Computed values

## Ba₈Sr₇Bi₈ZnIn₈O₄₈ (P1)
B3LYP results
V/N: 15.1 Å³ per atom

## Y₄AgSe₃ (R3̄m)
r²SCAN+rVV10 results
V/N: 24.3 Å³ per atom

## ScZr₂Bi (I4̄)
r2SCAN results
V/N: 24.4 Å³ per atom

## Bi₄Ge₅IrO₁₈ (Pm)
r2SCAN results
V/N: 14.8 Å³ per atom

## PaFeAl (C2/m)
r2SCAN results
V/N: 18.0 Å³ per atom

## Sr₁₆Rh₈Ta₇SbO₄₈ (I4/m)
r²SCANh results
V/N: 12.4 Å³ per atom

## Cr₈ZrMo₇F₄₈ (R3̄)
r²SCAN+U results
V/N: 13.1 Å³ per atom

## bcc Fe (Im3̄m)
r2SCAN results
V/N: 11.8 Å³ per atom
observed: volume = 11.78 Å³/atom (diffraction)